DFT results

YAu2 (I4/mmm, #139) / LAK / energy of formation: -0.86 eV per atom [measured: formation enthalpy = -0.8768 eV/atom (high-temperature direct synthesis calorimetry)]